{"compound": "Ca4Cu4TeSSe4", "space_group": "P-1", "method": "MACE-MPA-0 (machine-learned potential)", "compression modulus [GPa]": 47}
{"compound": "HgScAlSe2Te2", "space_group": "C2", "method": "MACE-MPA-0+D3(BJ) (machine-learned potential)", "softest optical mode frequency at q = 0 (negative if unstable) [cm-1]": 31.44}
{"compound": "BaCaSr2Zn2Bi4", "space_group": "Cm", "system": "biaxially strained by +3% in the (001) plane", "method": "r2SCAN meta-GGA", "strain energy [meV atom⁻¹]": 10.78, "mean biaxial stress (tension positive) [GPa]": 1.710}
{"compound": "TlYbBr3", "space_group": "Pm-3m", "method": "MACE-MPA-0 (machine-learned potential)", "isotropic aggregate VP [km/s]": 2.436, "aggregate shear-wave velocity VS [km/s]": 1.294, "Debye temperature ΘD from the average sound velocity [K]": 129.6}
{"compound": "Ba3Ag2Sb4", "space_group": "C2/m", "method": "DFT (PBEsol)", "ΔEf [eV atom⁻¹]": -0.73}
{"compound": "C8H6BrN3O2", "space_group": "P-1", "method": "r²SCAN+rVV10", "remark": "doubtful: the cell isn't fully relaxed", "average volume per atom [Å³/atom]": 10.5, "experiment": "volume 11.27 Å³/atom (298 K, diffraction)"}
{"compound": "C4H5N3S", "space_group": "P-1", "method": "HSE06+D3(BJ)", "ΔEf [eV atom⁻¹]": -0.03}
{"compound": "BaCeCo2O6", "space_group": "P4/mmm", "method": "r2SCAN meta-GGA", "remark": "doubtful", "magnetization M [μB per atom]": 0.32}
{"compound": "MgPb2SSe2", "space_group": "Cmc21", "method": "PET-OMat-S (machine-learned potential)", "softest optical mode frequency at q = 0 (negative if unstable) [cm-1]": 32.16}
{"compound": "pyrochlore Bi2Sn2O7", "space_group": "Fd-3m", "system": "-1% biaxial strain in the (110) plane", "method": "r2SCAN meta-GGA", "remark": "doubtful", "reciprocal of the direction-averaged inverse hole effective mass [m0]": 2.928}
{"compound": "AgCrRh2", "space_group": "P4/mmm", "method": "PET-OMat-S (machine-learned potential)", "remark": "without LO-TO splitting", "highest-frequency Γ mode without LO–TO splitting [cm-1]": 259}
{"compound": "Ti4PdCu", "space_group": "I422", "method": "vdW-DF2", "average volume per atom [Å³/atom]": 17.1}
{"compound": "ScZr2Rh4Zn", "space_group": "R-3m", "system": "biaxially strained by +1.5% in the (11-20) plane", "method": "PET-MAD-S 1.6 (machine-learned potential)", "average volume per atom [Å³/atom]": 16.5}
{"compound": "SmFeGe", "space_group": "P4/nmm", "method": "PET-OMat-S (machine-learned potential)", "average volume per atom [Å³/atom]": 19.3}
{"compound": "1T-PdSe2", "system": "-1% uniaxial deformation along [1-100]", "method": "PET-OMat-S (machine-learned potential)", "average volume per atom [Å³/atom]": 20.7, "experiment": "unstrained PdSe2 (Pbca): volume 21.20 Å³/atom (diffraction)"}
{"compound": "Ti2ZrMoS8", "space_group": "P2/m", "method": "rVV10", "magnetization M [μB per atom]": 0.07}
{"compound": "LaCu2Ga2", "space_group": "P4/nmm", "method": "PET-OMat-S (machine-learned potential)", "stiffness matrix element C44 [GPa]": 18.56, "polycrystalline Poisson's ratio ν (Hill average)": 0.375, "isotropic aggregate VP [km/s]": 3.944, "aggregate shear-wave velocity VS [km/s]": 1.764, "Debye temperature ΘD from the average sound velocity [K]": 223.5}
{"compound": "C15Bi2O15W3", "space_group": "P-1", "system": "at 0.5 GPa", "method": "r²SCAN+rVV10+SOC", "remark": "doubtful: the cell isn't fully relaxed", "average volume per atom [Å³/atom]": 16.1, "experiment": "C15Bi2O15W3 (P-1) at ambient pressure: volume 17.61 Å³/atom (diffraction)"}
{"compound": "W3VSe8", "space_group": "P-6m2", "method": "BEEF-vdW", "remark": "doubtful: it includes the strain energy of another functional's geometry", "ΔEf [eV atom⁻¹]": -0.53}
{"compound": "Bi12ZrO20", "space_group": "I23", "method": "MACE-MPA-0 (machine-learned potential)", "remark": "without LO-TO splitting", "highest-frequency Γ mode without LO–TO splitting [cm-1]": 630}
{"compound": "full-Heusler TiFe2Si", "system": "in the unit cell of TiFe2Ge", "method": "r2SCAN meta-GGA", "magnetization M [μB per atom]": 0.00}
{"compound": "Fe5Al3", "space_group": "Im-3m", "system": "-1% biaxial strain in the (001) plane", "method": "DFT (PBEsol)", "calculated density [g/cm^3]": 6.762, "average nearest-neighbor distance [Å]": 2.431, "min. Al–1NN distance [Å]": 2.431, "longest center-to-vertex distance in the Al coordination polyhedron [Å]": 2.431, "strain perpendicular to the (001) plane [%]": 1.027}
{"compound": "Pt2Ni3", "space_group": "I4/mmm", "system": "in the unit cell of Pt2Ag3", "method": "DFT (PBEsol)", "average nearest-neighbor distance [Å]": 2.629, "average distance from the Ni site to its 12 nearest neighbors [Å]": 2.920}
{"compound": "Mg2PdO4", "space_group": "Cmmm", "method": "MACE-MPA-0 (machine-learned potential)", "average volume per atom [Å³/atom]": 11.4}